First-principles data

crystal	symmetry	experiment	theory	volume per atom [Å³/atom]
AgSn2Sb	#160	-	PET-OMAD-S (machine-learned potential)	25.9
TiCu3S4	#215	-	HSE12s+SOC	21.6
KAu2	Imma	KAu2 (P63/mmc): volume = 22.34 Å³/atom (diffraction)	r2SCAN+SOC	24.9
CaZnAl	#216	-	MS1	24.3